## PtGa, (110) film, about 10 Å thick, with Ge for the outermost Ga
r2SCAN+SOC results
theoretical energy band gap: 0.00 eV

## ordered Al₀.₆₂₅Ga₀.₃₇₅Te₀.₃₇₅Se₀.₃₇₅S₀.₂₅ (Pm, No. 6)
r²SCAN results
theoretical energy band gap: 1.31 eV

## α-GeSe (Pnma, No. 62), 2D form, 3 layers
HSE06 results
theoretical energy band gap: 1.41 eV
observed: GeSe (Pnma): band gap 1.26 eV (nanostructure, 4 layers, diffuse reflectance)

## Li₂AgSb (Cmcm, No. 63)
PBE+D3(BJ) results
theoretical energy band gap: 0.21 eV

## Li₂SnN₂ (P3̄m1, No. 164), (112̄0) face, 6.5 Å film
r²SCAN results
theoretical energy band gap: 1.13 eV

## Mo3SeS2Te3, sheet
r²SCAN results
theoretical energy band gap: 1.50 eV

## gamma-LiAlO₂, (001) face, 6.3 Å film
HSE06@PBE results
theoretical energy band gap: 5.46 eV

## Ga₂S₂Se (Imm2, No. 44), (100) face, 5.6 Å film
HSE06@PBE results
theoretical energy band gap: 2.69 eV

## NaW₇ (P4̄m2, No. 115)
GGA-PBE results
theoretical energy band gap: 0.00 eV

## InGaPAs (P3m1)
HSE06@PBE results
theoretical energy band gap: 0.74 eV

## MgAlB4 (Immm)
GGA-PBEsol results
theoretical energy band gap: 0.00 eV
observed: MgAlB4 (phase not stated): band gap 0 eV (a metal, no gap)

## ordered AlP₀.₇₅As₀.₂₅ (R3m, No. 160), (112̄0) face, 3.9 Å film
HSE06 results
theoretical energy band gap: 2.91 eV

## ordered Si₀.₅Sn₀.₅ (Pmm2, No. 25), (100) face, 10.7 Å film, hydrogen-capped
HSE06 results
theoretical energy band gap: 1.49 eV

## GaScO₃ (C2/m, No. 12), (100) face, 12.7 Å film
LDA results
theoretical energy band gap: 3.30 eV

## cubic AlAs, (110) face, 8.0 Å film
r2SCAN+D3(BJ) results
theoretical energy band gap: 1.50 eV
observed: bulk AlAs (F-43m): band gap 2.16 eV

## orthorhombic CrI₂
PBE+D3(BJ) results
theoretical energy band gap: 0.00 eV